BEEF-vdW predicts that Al2Ir2Ge in P-3m1 has an atomic volume of 16.0 Å³ per atom.
SevenNet-0+D3(BJ) (machine-learned potential) predicts that MgBaS2O8 in R-3 (+1.2% biaxial strain in the (10-10) plane) has an atomic volume of 13.0 Å³ per atom.
HISS predicts that Ga2RhRu in Fm-3m has an atomic volume of 13.2 Å³ per atom.
DFT (r2SCAN) predicts that Al4Si3GeP4 in Cm has an atomic volume of 20.8 Å³ per atom.
Stillinger-Weber (force field) gives ZnHg2Cd2Se5 in R3m an atomic volume of 26.8 Å³ per atom.
DFT (PBEsol) predicts that CaLaAuCu in F-43m has an atomic volume of 23.4 Å³ per atom.
SG4 gives GaIn3P2Sb2 in Cm (at 2 GPa) an atomic volume of 27.1 Å³ per atom.
HSEsol+SOC gives C7Ge4Si in P3m1 an atomic volume of 10.9 Å³ per atom.
DFT (PBEsol) predicts that SnGeSi6 in Pmm2 has an atomic volume of 21.9 Å³ per atom.
MACE-MPA-0 (machine-learned potential) gives HfGeAs in P4/nmm an atomic volume of 18.4 Å³ per atom.
DFT (r2SCAN) predicts that Ge2SnS2Te in P3m1 (remark: doubtful: it relaxed to a cell whose proportions differ from the given one's by over 8%) has an atomic volume of 25.1 Å³ per atom.
SevenNet-0 (machine-learned potential) predicts that Li2KAsS4 in I-42m has an atomic volume of 23.2 Å³ per atom.
PET-OMAD-S (machine-learned potential) predicts that In2GaAs2Bi in Cm has an atomic volume of 29.1 Å³ per atom.
SCAN gives LaAgCdSb2 in P3m1 an atomic volume of 28.0 Å³ per atom.
MACE-MPA-0 (machine-learned potential) predicts that NiSi2P3 in Imm2 has an atomic volume of 17.2 Å³ per atom.
When unstrained Cu3PSe4 (Pmn21) is measured, the volume is 20.39 Å³/atom (diffraction). hybrid DFT (HSE06) gives copper selenophosphate in P-43m (+1% biaxial strain in the (001) plane) an atomic volume of 21.0 Å³ per atom.
SevenNet-0+D3(BJ) (machine-learned potential) predicts that Y2SiMoO8 in I-4 (+2.4% biaxial strain in the (001) plane) has an atomic volume of 12.1 Å³ per atom.
AM05+U gives Hg4Zn2S3Se3 in P3m1 an atomic volume of 25.1 Å³ per atom.
Measurements on unstrained Cu2ZnSnS4 (I-4) find a volume of 20.02 Å³/atom (293 K, diffraction). DFT (r2SCAN) gives CZTS in I-4 (+1.2% biaxial strain in the (001) plane) an atomic volume of 20.0 Å³ per atom.
DFT (LDA) predicts that SnGeSe4 in C2/m (+0.75% biaxial strain in the (100) plane) has an atomic volume of 23.0 Å³ per atom.
BEEF-vdW predicts that ZnPdLuYO6 in R3 has an atomic volume of 12.4 Å³ per atom.
Stillinger-Weber (force field) predicts that Hg4Cd2Te3SSe2 in P1 has an atomic volume of 30.1 Å³ per atom.
DFT (LDA) gives Al3ZnHf3Si2 in P-62m an atomic volume of 15.8 Å³ per atom.
In experiments on unstrained GaN (P63mc), the volume is 11.52 Å³/atom (diffraction). r2SCAN+D3(BJ) gives beta-gallium nitride (-2% biaxial strain in the (110) plane) an atomic volume of 11.0 Å³ per atom.